HSE06 run on rhombohedral Pb4CdS3Se2 in No. 160 finished: calculated lowest direct bandgap = 0.977 eV
HSE06 run on monoclinic alumina in No. 14, (001) face, 7.5 Å thick film finished: calculated lowest direct bandgap = 4.641 eV [expt.: bulk Al2O3 (R-3c): band gap = 9.6 eV (XPS valence edge plus core-level electron energy loss onset)]
evGW0@PBEsol run on trigonal arsenic triselenide in No. 164, 2D form, 1 monolayer finished: calculated lowest direct bandgap = 1.562 eV [expt.: bulk As2Se3 (phase not stated): smallest direct gap = 2.0 eV (single crystal, 300 K, optical absorption)]
HISS+SOC run on cubic Cs2KRhCl6 in No. 225, (110) face, 11.2 Å thick film finished: calculated lowest direct bandgap = 3.912 eV
HSE12 run on Cs2ThI6, (111) film, about 14 Å thick (on the ordered crystal's own axes), with Cl for the outermost I finished: calculated lowest direct bandgap = 4.814 eV
HSE06 run on monoclinic germanium dioxide in No. 12, (001) face, 6.0 Å thick film finished: calculated lowest direct bandgap = 4.887 eV [expt.: bulk GeO2 (rutile, P42/mnm): band gap = 4.6 eV]
LDA run on monoclinic Bi3AsTe3 in No. 11, (010) face, 8.6 Å thick film (remark: doubtful: the gap is so narrow that the bands may be crossed or inverted) finished: calculated lowest direct bandgap = 0.102 eV
HSE06 run on Zn5SSe3Te in R3m, (11-20) surface, 8.0 Å film finished: calculated lowest direct bandgap = 2.730 eV